First-principles data

tetragonal AlAgGeO₄ [I-4, #82], Pb replacing Al (Pb_Al), 1/5 substitution | DD-r2SCANH (remark: doubtful) | calculated largest energy gap near the Fermi level: 2.472 eV
NaBiTi2O6 [P4mm] | DFT-HSE06 | calculated largest energy gap near the Fermi level: 3.898 eV | calculated HOMO-LUMO gap: 3.898 eV [experimental value: Bi0.5Na0.5TiO3 (rhombohedral perovskite, R3c): band gap = 3.3 eV]